Simulation summary

[PET-OMat-S (machine-learned potential)] CrB2 (R-3m), on the lattice of MoB2: lowest zone-centre optic mode frequency (negative when imaginary) = 192.3 1/cm
[optB88-vdW] Ti4In3 (P6/mmm, #191): average volume per atom = 19 A^3/atom
[PBEsol] IrPdSi2 (Pmn21, #31): bulk resistivity at room temperature = 53 micro-ohm cm
[r²SCAN] V6Cr3Mo (Amm2, #38): average distance from Mo to its 8 nearest neighbors = 2.560 angstrom
[PBEsol+SOC] TaCo3 (Fmmm, #69): electronic density of states near the Fermi level (within about 0.4 eV) = 1.223 states/eV per atom, maximum local spin moment = 0.907 Bohr magnetons, maximum absolute m_orb over all atomic sites = 0.064 Bohr magnetons
[r²SCAN] Co2AgAl (P3m1, #156): net spin moment = 0.9 Bohr magnetons per atom
[r2SCAN-L] GaP2 (Pa-3), on the lattice of SiP2: calculated energy band gap = 0.0 eV
[HSE06] Ir3In2Al (P4/mmm), +2.4% biaxial strain in the (001) plane (remark: without LO-TO splitting): top zone-centre optical mode = 359 1/cm
[PET-OMat-S (machine-learned potential)] Hf2Co4AgAu (I4/mmm, #139): formation energy per atom = -0.2 eV atom⁻¹
[PBEsol] LiBa4CuC2O10 (I-42m, #121): average volume per atom = 14 A^3/atom
[LDA] Sr2SH2 (I4/mmm, #139), on the lattice of Ba2SH2: calculated energy band gap = 2.1 eV
[PBEsol] BaMgPdCd (R3m): formation energy per atom = -0.4 eV atom⁻¹
[HSE06+BSE] vacancy-ordered double perovskite cesium tin(IV) chloride: EB of the lowest-lying direct exciton = 1.491 eV, excitation energy of the lowest-lying bright excitonic state = 3.091 eV
[HISS+SOC] Y2RuNi3 (R-3m, #166): lowest zone-centre optic mode frequency (negative when imaginary) = 99.76 1/cm
[HSE06] AgCu2Al4 (I4/mmm) (remark: doubtful: it includes the strain energy of another functional's geometry): formation energy per atom = 0.0 eV atom⁻¹
[PBEsol] Ti2NAs (R3m, #160) (remark: without LO-TO splitting): top zone-centre optical mode = 554 1/cm
[r²SCAN] Ni4GeSi (P4/mmm, #123): formation energy per atom = -0.3 eV atom⁻¹
[HSE12] Ti6N (Cmmm, #65): compression modulus = 148 GPa
[PET-MAD-S 1.6 (machine-learned potential)] LaAuS2 (R-3m): formation energy per atom = -1.5 eV atom⁻¹
[rVV10] CuC2N2S2 (P-1, #2) (remark: not the ground state): maximum local spin moment = 0.449 Bohr magnetons; vs observed: ordered moment 0.3 μB (for Cu, at 1.4 K, by neutron diffraction, on a powder)
[HSE06] potassium calcium bromide (KCaBr3) (Cmcm, #63), -0.75% biaxial strain in the (001) plane: average volume per atom = 33 A^3/atom
[r²SCAN] Sc2AlN3 (P-3m1, #164), +1.6% biaxial strain in the (0001) plane: average volume per atom = 11 A^3/atom
[HSE06] ReB2-type ruthenium diboride, +2% uniaxial strain along [0001], other dimensions held: energy difference ΔE with respect to the unstrained lattice = 10.03 meV per atom, stress along the uniaxial loading direction (positive for tension) = 17.57 GPa
[LDA] MgYPd4 (F-43m, #216): electronic density of states near the Fermi level (within about 0.2 eV) = 0.400 states/eV per atom
[SevenNet-l3i5 (machine-learned potential)] Cd5SSe3Te (R3m, #160): average volume per atom = 30 A^3/atom
[PBEsol] strontium pyroniobate (Sr2Nb2O7) (C2/m, #12): compression modulus = 83 GPa
[SCAN] SrCu2Ge (R-3m): formation energy per atom = -0.3 eV atom⁻¹
[r2SCAN+SOC] MoRh (P-6m2, #187): calculated energy band gap = 0.0 eV; vs observed: MoRh (phase not stated): band gap 0 eV (a metal, no gap)
[PBEsol] HfCu3Se3S (R3m, #160): electronic density of states near the Fermi level (within about 0.4 eV) = 0.659 states/eV per atom, arithmetic mean of the Voigt and Reuss shear moduli = 17.79 GPa, polycrystalline Young's modulus (Hill) = 45.83 GPa, ω_max(Γ) of the simulation cell = 366.4 1/cm, ΔE_mix vs. P-43m HfCu3S4 and P-43m HfCu3Se4 = -3.534 meV per atom, isotropic Poisson ratio (VRH) = 0.288
[LDA (VWN)] FePt2Cd (P4/mmm): net spin moment = 0.9 Bohr magnetons per atom
[PBEsol] ScLa (P-6m2, #187): formation energy per atom = 0.1 eV atom⁻¹
[optB88-vdW] TaNbWMo (P4mm, #99): average volume per atom = 17 A^3/atom